Within PBEsol, SiC in P42/mnm (+1.6% biaxial strain in the (001) plane) is found to have a mean atomic volume of 11 Å^3/atom. Experiment gives unstrained SiC (R3m) a volume of 10.36 Å³/atom (diffraction). Within PBEsol, AuInS4 in C2/m, monoclinic is found to have a mean atomic volume of 20 Å^3/atom. orthorhombic-II HfO2 was studied in HISS, where its mean atomic volume equals 10 Å^3/atom. Experiment gives HfO2 (P21/c) a volume of 11.53 Å³/atom (diffraction). Within r2SCAN, YScIn2N4 in Pmm2 (-1% uniaxial strain along [001]) is found to have a mean atomic volume of 13 Å^3/atom. Within PBEsol, Y6BiO12 in R-3, rhombohedral (-2.4% uniaxial strain along [0001]) is found to have a mean atomic volume of 14 Å^3/atom. Nb3W2Mo4 in P-3m1, trigonal was studied in r2SCAN, where its mean atomic volume equals 16 Å^3/atom. CuAgAl2Se2Te2 in P1, triclinic was studied in TM, where its mean atomic volume equals 25 Å^3/atom. NiAg8 in I4/mmm, tetragonal was studied in r2SCAN, where its mean atomic volume equals 16 Å^3/atom. ordered Sc0.5Ga0.5N in P2/m, monoclinic was studied in r²SCAN0, where its mean atomic volume equals 10 Å^3/atom. Within PET-OMat-S (machine-learned potential), Cu3AsTe4 in I-42m, tetragonal is found to have a mean atomic volume of 27 Å^3/atom. AgZn2AlS3O in Cm, monoclinic was studied in r²SCAN+D4, where its mean atomic volume equals 18 Å^3/atom. Within PBEsol, HfZr3N4Se2 in Cm is found to have a mean atomic volume of 15 Å^3/atom. Within LDA, Ag2CdGeTe4 in I-42m, tetragonal is found to have a mean atomic volume of 30 Å^3/atom. Rb2CuBi in Cmcm, orthorhombic was studied in r²SCAN+SOC, where its mean atomic volume equals 38 Å^3/atom. ZrTi3Ta4Si4 in Amm2, orthorhombic was studied in r2SCAN, where its mean atomic volume equals 17 Å^3/atom. Within r2SCAN, ordered K0.5Li0.5F in C2/m, monoclinic is found to have a mean atomic volume of 14 Å^3/atom. RbHg2InSe4 in I222, orthorhombic was studied in PET-MAD-S 1.6+D3(BJ) (machine-learned potential), where its mean atomic volume equals 31 Å^3/atom. RbTlPdF3Br in Pm, monoclinic was studied in r2SCAN, where its mean atomic volume equals 22 Å^3/atom. Mg3BN3 in P4/mmm, tetragonal (-0.8% biaxial strain in the (001) plane) was studied in PBEsol, where its mean atomic volume equals 11 Å^3/atom. In experiments on unstrained Mg3BN3 (P63/mmc), the volume is 12.46 Å³/atom (diffraction). Within MS1, Rb2TiBrCl5 in I4mm, tetragonal is found to have a mean atomic volume of 30 Å^3/atom. Within PBEsol, CaSe2 in I4/mcm is found to have a mean atomic volume of 24 Å^3/atom. Within r2SCAN, Nb5Pb in Cmmm, orthorhombic is found to have a mean atomic volume of 19 Å^3/atom. Within LDA, MgTi2Zr in P4mm, tetragonal is found to have a mean atomic volume of 19 Å^3/atom. Y2AlN3 in Immm (+0.8% biaxial strain in the (010) plane) was studied in r²SCAN+D3(BJ)-ATM, where its mean atomic volume equals 13 Å^3/atom. Within HSE06, Ca6SiGeO2 in Fm-3m, cubic is found to have a mean atomic volume of 21 Å^3/atom. V3CrB2 in Fmm2 was studied in PET-OMat-S (machine-learned potential), where its mean atomic volume equals 10 Å^3/atom. Within LDA, SnTe2 in P-3m1, trigonal is found to have a mean atomic volume of 30 Å^3/atom. Heusler NbRu2Al (+0.8% uniaxial strain along [001]) was studied in r2SCAN, where its mean atomic volume equals 15 Å^3/atom. In the lab, unstrained NbRu2Al (Fm-3m) shows a volume of 14.43 Å³/atom (diffraction). Hf2ZrNbN4 in Pmmm, orthorhombic was studied in r2SCAN, where its mean atomic volume equals 11 Å^3/atom. Within r2SCAN, LuTiAl6 in P4/mmm is found to have a mean atomic volume of 17 Å^3/atom. BePbSb2 in I-42d, tetragonal (-1% biaxial strain in the (100) plane) was studied in r²SCAN+D3(BJ), where its mean atomic volume equals 29 Å^3/atom. V2Co in Fmmm, orthorhombic was studied in PBEsol, where its mean atomic volume equals 12 Å^3/atom.